Task: estimate the r²SCAN+SOC result for CuAu-I-type Ga₂AsSb ((001) biaxial strain, ε = +1.2%).
Answer: cell volume per atom 26 Å^3/atom

Q: What does MACE-MPA-0 (machine-learned potential) give for NbMnIrNi in Pmm2 (-0.5% uniaxial strain along [100])?
A: The cell volume per atom is 14 Å^3/atom.

As measured, Ga2PtLi (Fm-3m) has a volume of 13.87 Å³/atom (diffraction).
Task: estimate the DFT-PBE result for Ga₂PtLi in Fm-3m, no. 225.
Answer: cell volume per atom 15 Å^3/atom

In the lab, YAlO3 (P63/mmc) shows a volume of 12.34 Å³/atom (diffraction).
Task: estimate the DFT-PBE result for yttrium orthoaluminate in R-3c, no. 167 (R3c starting geometry).
Answer: cell volume per atom 10 Å^3/atom

Q: What does GFN1-xTB (tight binding) give for B₃AlP₄ in Cm, no. 8?
A: The cell volume per atom is 14 Å^3/atom.

Task: estimate the revPBE result for MnCo3 in P4/mmm (+2% biaxial strain in the (001) plane).
Answer: cell volume per atom 12 Å^3/atom

When unstrained Si3N4 (P63/m) is measured, the volume is 10.39 Å³/atom (150 K, diffraction).
Q: What does non-SCC DFTB (tight binding) give for willemite-II silicon nitride (-3% [001] uniaxial strain)?
A: The cell volume per atom is 9 Å^3/atom.

Experimentally, unstrained PrN (Fm-3m) has a volume of 16.73 Å³/atom (diffraction).
Task: estimate the DFT-r2SCAN result for praseodymium nitride in Fm-3m, no. 225 ((001) biaxial strain, ε = -0.5%).
Answer: cell volume per atom 16 Å^3/atom

Task: estimate the MACE-MPA-0 (machine-learned potential) result for TiZrHf₂N₄ in P2/m, no. 10.
Answer: cell volume per atom 11 Å^3/atom

Task: estimate the DFT-PBE result for Al₃CuCo in I4mm, no. 107 ((001) biaxial strain, ε = +2%).
Answer: cell volume per atom 13 Å^3/atom

Task: estimate the PET-OMat-S (machine-learned potential) result for Si₃Ge₃N₈ in Pm, no. 6 ((001) biaxial strain, ε = -2.4%).
Answer: cell volume per atom 11 Å^3/atom

Q: What does PET-OMat-S (machine-learned potential) give for InYN₂ in P-3m1, no. 164 (P = 6 GPa)?
A: The cell volume per atom is 13 Å^3/atom.

In experiments on TaN (P-6m2), the volume is 10.78 Å³/atom (diffraction).
Q: What does DFT-PBE give for WC-type tantalum nitride?
A: The cell volume per atom is 11 Å^3/atom.

Q: What does DFT-PBEsol give for KNaBi2Hf4O12 in Pmm2 (-1% biaxial strain in the (100) plane)?
A: The cell volume per atom is 14 Å^3/atom.

Q: What does DFT-PBE give for PbLi₂O₂ in C2/c, no. 15?
A: The cell volume per atom is 15 Å^3/atom.

Q: What does DFT (LDA) give for ZrSSe in P3m1, no. 156?
A: The cell volume per atom is 22 Å^3/atom.

Task: estimate the DFT-PBEsol result for Ga₂AlLi₂As in P3m1, no. 156.
Answer: cell volume per atom 18 Å^3/atom

Task: estimate the DFT-PBE result for DyCo4B in P6/mmm.
Answer: cell volume per atom 12 Å^3/atom

Q: What does CHGNet 0.3.0 (machine-learned potential) give for NbVO₄ in P-42₁m, no. 113 ((110) biaxial strain, ε = -1.6%)?
A: The cell volume per atom is 11 Å^3/atom.

Q: What does PET-OMat-S (machine-learned potential) give for Al₂PAs in P3m1, no. 156?
A: The cell volume per atom is 22 Å^3/atom.

Q: What does GFN1-xTB (tight binding) give for Si5Ge3Sn2 in R3m?
A: The cell volume per atom is 25 Å^3/atom.

Measurements on unstrained Sb (R-3m) find a volume of 29.96 Å³/atom (4 K, diffraction).
Task: estimate the PET-OMat-S (machine-learned potential) result for rhombohedral Sb in R-3m (+1.5% uniaxial strain along [0001]).
Answer: cell volume per atom 32 Å^3/atom

When CuF2 (P21/c) is measured, the volume is 11.45 Å³/atom (diffraction).
Q: What does SevenNet-0 (machine-learned potential) give for rutile copper(II) fluoride in P4₂/mnm, no. 136?
A: The cell volume per atom is 12 Å^3/atom.

Task: estimate the DFT-PBEsol result for Ag3Zn3Sn2 in Pm (+0.5% biaxial strain in the (010) plane).
Answer: cell volume per atom 18 Å^3/atom

Q: What does SevenNet-l3i5+D3(BJ) (machine-learned potential) give for ZrHf₂SiO₈ in I-4m2, no. 119?
A: The cell volume per atom is 12 Å^3/atom.

Q: What does revPBE give for AuYNa₂Cl₆ in Fm-3m, no. 225?
A: The cell volume per atom is 31 Å^3/atom.

Q: What does DFT-PBE give for Al₄Ga₃PAs₆ in Cm, no. 8?
A: The cell volume per atom is 23 Å^3/atom.

When VN (Fm-3m) is measured, the volume is 8.79 Å³/atom (diffraction).
Task: estimate the DFT-r2SCAN result for zinc-blende VN in F-43m.
Answer: cell volume per atom 11 Å^3/atom

Task: estimate the SevenNet-l3i5 (machine-learned potential) result for Sn₂Cu₃Co₃ in Amm2, no. 38 ((001) biaxial strain, ε = -4.5%).
Answer: cell volume per atom 13 Å^3/atom

Task: estimate the MACE-MPA-0 (machine-learned potential) result for Ni₂PdPt in R3m, no. 160.
Answer: cell volume per atom 13 Å^3/atom

Q: What does PET-OMat-S (machine-learned potential) give for LuAP in R3m, no. 160?
A: The cell volume per atom is 11 Å^3/atom.

Task: estimate the SevenNet-l3i5 (machine-learned potential) result for Hf3SnO8 in I-42m.
Answer: cell volume per atom 11 Å^3/atom